ScAu2Al (space group Fm-3m)
functional: r²SCAN
K0: 129 GPa

Zn3Ta2O8 (zinc tantalum oxide) (space group C2/c)
functional: GW (G0W0 from r2SCAN)
theoretical VBM–CBM gap: 5.81 eV
measured: band gap = 4.5 eV (powder, UV-Vis diffuse reflectance)